1. Al5InN6 in P31m: GW (G₀W₀@PBE) computed lowest direct band-gap energy E_dir 4.212 eV
2. InLiTl2Cl6 in P-3m1, at 4 GPa: PBE0 computed lowest direct band-gap energy E_dir 5.246 eV
3. AlGaAsSb in Pmm2: HSE06 (remark: doubtful: the step to a band edge, which was taken from another method's bands, may not hold here) computed lowest direct band-gap energy E_dir 0.911 eV
4. LaBrCl2 in Pm: PBE0@PBE computed lowest direct band-gap energy E_dir 6.876 eV
5. NaCl-type silver chloride, +3% shear strain between [001] and [110]: GW (G₀W₀@PBE) computed lowest direct band-gap energy E_dir 4.421 eV [experimental value: unstrained AgCl (Fm-3m): smallest direct gap = 5.15 eV (single crystal, direct transition at zone centre)]
6. trigonal Se in P3221: r2SCAN computed lowest direct band-gap energy E_dir 1.550 eV [experimental value: smallest direct gap = 1.95 eV (at an unstated temperature)]
7. rhombohedral LaAlO3 in R-3c, +0.8% uniaxial strain along [1-100]: HSE06@PBE computed lowest direct band-gap energy E_dir 5.468 eV [experimental value: unstrained LaAlO3 (R-3c): band gap = 5.6 eV (single crystal, optical measurement)]
8. Ga6In2Se5S3 in P3m1, +1.6% uniaxial strain along [11-20], other dimensions held: HSE06@PBE computed lowest direct band-gap energy E_dir 1.321 eV
9. Sc2GeSiO7 in Cm, at 12 GPa: PBE0 computed lowest direct band-gap energy E_dir 7.668 eV
10. Al2PAs in P3m1: LDA computed lowest direct band-gap energy E_dir 2.095 eV
11. Mg2Na2CS in P4mm, +1.5% biaxial strain in the (001) plane: r2SCAN computed lowest direct band-gap energy E_dir 1.294 eV
12. Ga5PAs4 in I-4: PBE0 computed lowest direct band-gap energy E_dir 1.927 eV [experimental value: GaP0.2As0.8 (alloy, F-43m): band gap = 1.65 eV (300 K, direct, electroreflectance)]